Task: estimate the RPBE result for ordered ZnSe0.5Te0.5 (R3m) (+1% [0001] uniaxial strain) (remark: without LO-TO splitting).
Answer: top zone-centre optical mode 188 cm^-1

Task: estimate the DFT (LDA) result for TiNbAl6 (C2/m) (remark: doubtful: it includes the strain energy of another functional's geometry).
Answer: ΔE_f -0.43 eV/atom

Q: What does LDA+U give for gaspéite (NiCO3)?
A: The max. atomic spin moment m_s is 1.712 μB.
Experiment gives it an ordered moment of 1.9 μB (for Ni, at 4.5 K, by neutron diffraction, on a powder).

Task: estimate the DFT (LDA) result for TiMoS3Se (P3m1) (remark: doubtful: it includes the strain energy of another functional's geometry).
Answer: ΔE_f -1.10 eV/atom

Task: estimate the PET-OMAD-S (machine-learned potential) result for NaLaZr2O6 (P4/mmm) (under 12 GPa).
Answer: atomic volume 13.0 Å³/atom

Q: What does SevenNet-l3i5 (machine-learned potential) give for Ca2CuNiO6 (P4/mmm)?
A: The lowest optical-branch frequency at the BZ center (negative for an imaginary mode) is -85.00 cm^-1.

Task: estimate the DFT (r2SCAN) result for Ca4SnPbO8 (P2/m) (biaxial ε_∥ = -3%, (100) plane) (remark: doubtful).
Answer: reciprocal of the direction-averaged inverse hole effective mass 1.867 m0 and energy difference ΔE with respect to the unstrained lattice 21.32 meV/atom

Q: What does TPSS give for LiRuN (P63mc) ((0001) plane strained biaxially by +2.4%, remaining dimensions unchanged)?
A: The energy difference ΔE with respect to the unstrained lattice is 19.76 meV/atom and the average in-plane stress (tensile positive) is 9.956 GPa.

Task: estimate the DFT (PBEsol) result for pyrochlore Y2Hf2O7 (Fd-3m) (under 4 GPa).
Answer: lowest optical-branch frequency at the BZ center (negative for an imaginary mode) 68.79 cm^-1

Q: What does DFT (PBEsol) give for Pd6TlBBi (P-6)?
A: The atomic volume is 15.7 Å³/atom.

Task: estimate the DFT (PBEsol) result for Fe2Co3Ni3 (P4mm) (-3% biaxial strain in the (001) plane).
Answer: strain along the (001) plane normal 3.683 %

Q: What does DFT (PBEsol) give for ZrHf2TiSi4 (Pmm2) (fixed ZrNb2TiSi4 cell) (remark: doubtful: the k-mesh, or the interpolation on it, may be too coarse)?
A: The N(E) within ~0.2 eV of E_F is 0.436 states/eV per atom.